DFT results

compound; space group; case; expt.; method; remark; volume per atom [Å3/atom]
Y2GaAl4Si; Amm2; -; -; PBEsol; -; 18.5
PbHg₂Zn₂Se₅; R3m, rhombohedral; -; -; r2SCAN+rVV10; -; 27.7
Sc₂Ti₆N; Fm3̄m, cubic; uniaxial strain ∥ [001]: +1.5%; -; PBEsol; -; 16.3
PbZnSe₂; I4̄2d, tetragonal; -; -; PBEsol0; -; 25.7
Pb2SnI6; R-3m; -; -; r2SCAN+rVV10; -; 42.0
Zr₂ScCo₃; Immm, orthorhombic; -; -; PBEsol; -; 15.2
CaGe2O5; P-1; -; volume = 11.35 Å³/atom (diffraction); rigid-ion Morse (force field); doubtful; 11.8
LaZr₂Pb; Cmcm, orthorhombic; -; -; r2SCAN; -; 28.7